| Compound | Symmetry | Case | Functional | Remark | Result | experiment |
|---|---|---|---|---|---|---|
| ReWCr10 | P-1, no. 2 | - | DFT-r2SCAN | - | volume 12.1 Å³ per atom | - |
| NiTa2Cl12 | P-1, no. 2 | - | rVV10 | without LO-TO splitting | highest zone-center phonon 393 cm⁻¹ | - |
| MgMnAu2 | Fm-3m, no. 225 | - | TM | - | density of states within about 0.2 eV of the Fermi level 0.410 states/eV per atom; mean Fermi velocity 8.686 10⁵ m/s; spin polarisation near the Fermi level -30.33 %; largest spin moment on one atom 3.926 μB | - |
| MoMn2Al5 | I4/mmm, no. 139 | - | DFT-HSE06 | - | density of states within about 0.2 eV of the Fermi level 0.299 states/eV per atom; spin polarisation near the Fermi level -15.39 %; largest spin moment on one atom 3.650 μB | - |
| GeIBr2 | C2/m | - | HSE06+D3 | - | electron effective mass 1.02 electron masses | - |
| Mg6Te5Se | C2/m, no. 12 | - | r²SCAN-L | doubtful | electron effective mass 0.25 electron masses | - |
| TbMnSb2 | P4/nmm, no. 129 | under biaxial strain of -1.2% in the (001) plane | PET-OMat-S (machine-learned potential) | - | energy relative to the unstrained cell 2.415 meV/atom; mean in-plane stress, positive in tension -1.388 GPa | - |
| BiSbSe2Te | P3m1, no. 156 | at the lattice parameters of InSbSe2Te | DFT (LDA) | - | theoretical smallest direct gap 0.391 eV | unstrained BiSbSe2Te (alloy, R-3m): band gap = 0.26 eV (5 K, onset of infrared transmittance) |
| C10H7F2N3O | P-1 | at 2 GPa | HSE06+D3 | - | volume 9.1 Å³ per atom | C10H7F2N3O (P-1) at ambient pressure: volume = 10.66 Å³/atom (294 K, diffraction) |
| Fe4RhGa5 | P4/mmm, no. 123 | - | OFR2 | - | magnetic moment 0.26 μB per atom | - |
| CaAuAs | P-6m2 | - | DFT (LDA) | - | elastic Debye temperature 237.4 K | - |
| PdAu2Sn4 | R-3m, no. 166 | - | SCAN | doubtful: it includes the strain energy of another functional's geometry | formation energy -0.25 eV per atom | - |
| NaNCO | R3m, no. 160 | under biaxial strain of -1.2% in the (0001) plane | DFT-PBEsol | - | theoretical band gap 4.40 eV | - |
| Al6N5P | R3, no. 146 | - | DFT-r2SCAN | - | volume 11.7 Å³ per atom | - |
| tetragonal rutile vanadium dioxide | - | under uniaxial strain of -2.25% in the [110] direction, other dimensions fixed | HSE12 | - | largest spin moment on one atom 0.884 μB | - |
| Sr2CoPd3Ga4 | P-4m2, no. 115 | - | PET-OMat-S (machine-learned potential) | doubtful: it relaxed to a cell whose proportions differ from the given one's by over 8% | elastic constant C44 31.66 GPa; Poisson's ratio (Hill average) 0.356; longitudinal speed of sound in a polycrystal 3.895 km/s; transverse speed of sound in a polycrystal 1.843 km/s; elastic Debye temperature 227.7 K | - |
| Mn7Pb | Fm-3m | - | PET-OMat-S (machine-learned potential) | - | lowest optical phonon at the zone centre (negative if imaginary) 85.79 cm⁻¹ | - |
| Ni3AlAg2Cu9 | Cm, no. 8 | - | DFT-r2SCAN | doubtful | volume 12.2 Å³ per atom | - |
| Ti6Nb3FeCo2 | Cmmm, no. 65 | - | DFT-PBEsol | - | magnetic moment 0.09 μB per atom | - |
| FeNiSn | F-43m | - | WC | - | volume 16.0 Å³ per atom | - |
| Ruddlesden-Popper Ba2ZrO4 | - | under uniaxial strain of +3% in the [001] direction, other dimensions fixed | DFT-HSE06 | - | theoretical smallest direct gap 4.892 eV; median energy of the optical transitions 10.13 eV; energy relative to the unstrained cell 7.593 meV/atom; uniaxial stress, positive in tension 4.888 GPa | - |
| Ca3Au2Zn2Sb4 | P-3m1 | +2.4% biaxial strain in the (0001) plane, other dimensions held | DFT-r2SCAN | - | density of states within about 0.4 eV of the Fermi level 0.086 states/eV per atom; energy relative to the unstrained cell 14.47 meV/atom; mean in-plane stress, positive in tension 3.569 GPa | - |
| CrRh2Ni9 | P4/mmm | - | MACE-MPA-0 (machine-learned potential) | without LO-TO splitting | highest zone-center phonon 237 cm⁻¹ | - |
| potassium niobate (KNbO3) | Pm-3m, no. 221 | under an applied pressure of 8 GPa | DD-r²SCANH | - | theoretical smallest direct gap 4.124 eV | - |